Computed values

formula; space group; case; method; remark; result; experimental value
MgPd5; P-62m; -; HSEsol; -; N(E) within ~0.2 eV of E_F 0.757 states/eV per atom; -
BaCaMgTe3; Cmcm; +3% biaxial strain in the (100) plane; HSEsol; -; calculated energy gap 2.32 eV; -
LuPO4; P4/nbm; -; mBEEF; -; formation enthalpy -3.14 eV/atom; LuPO4 (I41/amd): formation enthalpy = -1956 kJ/mol, or -3.378 eV/atom (powder, 298.15 K, oxide-melt solution calorimetry)
beta-TeO3; -; +2% uniaxial strain along [0001]; DFT (PBEsol); without LO-TO splitting; highest-frequency Γ mode without LO–TO splitting 775 cm-1; -